{"formula": "HfZrS4", "sg": "C2/m, monoclinic", "case": "67% unlike-species pairs, C2/m ordering", "xc": "rev-vdW-DF2", "remark": "doubtful: it relaxed to a cell whose proportions differ from the given one's by over 8%", "volume per atom [Å³/atom]": 22.2}
{"formula": "Pb2SSe", "case": "sheet", "xc": "DFT-PBE", "E_f [eV atom⁻¹]": -0.48}
{"formula": "BSCCO-2212 (Bi2Sr2CaCu2O8)", "sg": "I4/mmm, tetragonal", "xc": "SevenNet-l3i5 (machine-learned potential)", "remark": "doubtful: it includes the strain energy of another functional's geometry", "E_f [eV atom⁻¹]": -1.65}
{"formula": "As4Se4BrClI2", "case": "sheet, +2.25% uniaxial strain along a shortest lattice vector, other dimensions held", "xc": "HSEsol", "remark": "doubtful: the k-points may have missed a band edge, or a crossing of bands", "computed electronic band gap [eV]": 1.82}
{"formula": "NiPtAu2", "sg": "P-6m2, hexagonal", "xc": "MACE-MPA-0 (machine-learned potential)", "C44 [GPa]": 28.35, "ν (Hill average)": 0.386, "polycrystalline longitudinal elastic wave velocity vl [km s⁻¹]": 3.670, "polycrystalline transverse sound velocity [km s⁻¹]": 1.580, "ΘD (elastic) [K]": 211.8}
{"formula": "hexagonal Ge2Sb2Te5", "sg": "P-3m1", "case": "at 1.5 GPa", "xc": "rev-vdW-DF2", "volume per atom [Å³/atom]": 29.1}
{"formula": "IrMoO5", "sg": "Amm2, orthorhombic", "case": "+2.4% biaxial strain parallel to (001)", "xc": "MACE-MPA-0 (machine-learned potential)", "strain energy [meV atom⁻¹]": 18.62, "average of the two in-plane principal stresses (tension taken as positive) [GPa]": 8.687}
{"formula": "Al3As2Sb", "sg": "P3m1, trigonal", "xc": "PBEsol+D3(BJ)", "hole effective mass (harmonic mean over directions) [m_0]": 0.222}
{"formula": "boron oxide", "sg": "R-3c, rhombohedral", "experiment": "B2O3 (phase not stated): band gap = 9.0 eV", "xc": "HSE06@PBE", "computed electronic band gap [eV]": 6.69}
{"formula": "alpha-Fe2O3", "sg": "R-3c", "experiment": "volume = 10.04 Å³/atom (diffraction)", "xc": "rigid-ion Morse (force field)", "volume per atom [Å³/atom]": 9.5}
{"formula": "Co2Sn", "sg": "P63/mmc, hexagonal", "case": "pressure: 6 GPa", "experiment": "Co2Sn (P63/mmc) at ambient pressure: volume = 12.62 Å³/atom (diffraction)", "xc": "DFT-r2SCAN", "volume per atom [Å³/atom]": 13.3}
{"formula": "Ag5In3Bi4", "sg": "Pmm2, orthorhombic", "xc": "PET-OMat-S (machine-learned potential)", "volume per atom [Å³/atom]": 25.7}